Zr5B3 in P-3m1 was studied in r2SCAN, where its mean atomic volume equals 16 Å³/atom.
Mg2Sc2Se5 in C2/m was studied in r²SCAN+rVV10, where its mean atomic volume equals 22 Å³/atom.
aluminum orthophosphate (AlPO$_{4}$) in I4$_{1}$/a, No. 88 (spin polarisation off) was studied in r2SCAN, where its mean atomic volume equals 11 Å³/atom. In the lab, AlPO4 (P3121) shows a volume of 12.86 Å³/atom (diffraction).
Pt$_{5}$Ni$_{6}$ in P1, No. 1 was studied in r2SCAN, where its mean atomic volume equals 13 Å³/atom.
Within r2SCAN, AlAu$_{6}$Si in P$\bar{1}$, No. 2 is found to have a mean atomic volume of 18 Å³/atom.
MnNi$_{2}$GeO$_{6}$ in R3, No. 146 was studied in r²SCAN+U, where its mean atomic volume equals 9 Å³/atom.
WVCoN$_{4}$ in C222$_{1}$, No. 20 was studied in r2SCAN, where its mean atomic volume equals 11 Å³/atom.
Within r²SCAN+rVV10, Ta$_{4}$MnCo$_{3}$Te$_{8}$ in P3m1, No. 156 is found to have a mean atomic volume of 24 Å³/atom.
cubic spinel nickel rhodite was studied in HSE06, where its mean atomic volume equals 11 Å³/atom.
Within r2SCAN, Al$_{2}$Ti$_{2}$C$_{3}$O in P$\bar{3}$m1, No. 164 is found to have a mean atomic volume of 11 Å³/atom.
Sn$_{2}$BaAsN in C2/c, No. 15 was studied in r2SCAN, where its mean atomic volume equals 28 Å³/atom.
Within r2SCAN, Mg2Cr5C3 in R3m is found to have a mean atomic volume of 13 Å³/atom.
Within r2SCAN, Bi$_{2}$YNa$_{2}$Cs in P1, No. 1 is found to have a mean atomic volume of 40 Å³/atom.
GaFe$_{7}$Mn$_{2}$Ba$_{2}$O$_{16}$ in Pc, No. 7 was studied in r²SCAN+U, where its mean atomic volume equals 13 Å³/atom.
Within r2SCAN, InLi$_{4}$O$_{2}$ in Immm, No. 71 is found to have a mean atomic volume of 12 Å³/atom.
NiBi$_{2}$S$_{5}$ in P$\bar{1}$, No. 2 was studied in r²SCAN+rVV10, where its mean atomic volume equals 23 Å³/atom.
Mg3Co9Si16O39(CN)F9 in P1 was studied in r²SCAN+U+rVV10, where its mean atomic volume equals 12 Å³/atom.
Within r²SCAN+rVV10, YBeBO$_{5}$H$_{2}$ in P2$_{1}$/c, No. 14 is found to have a mean atomic volume of 8 Å³/atom.
Be4SiP4 in P-42m was studied in SCAN, where its mean atomic volume equals 15 Å³/atom.
wurtzite lithium bromide was studied in r²SCAN+rVV10, where its mean atomic volume equals 24 Å³/atom. When LiBr (Fm-3m) is measured, the volume is 20.81 Å³/atom (diffraction).
Within r²SCAN+U, WNi$_{2}$O$_{5}$ in P$\bar{1}$, No. 2 is found to have a mean atomic volume of 11 Å³/atom.
Within r2SCAN, NiB8 in C2/m is found to have a mean atomic volume of 7 Å³/atom.
RuAu$_{2}$O$_{6}$ in C2/m, No. 12 was studied in r2SCAN, where its mean atomic volume equals 18 Å³/atom.
Within r2SCAN, TiPdSb in F-43m is found to have a mean atomic volume of 20 Å³/atom.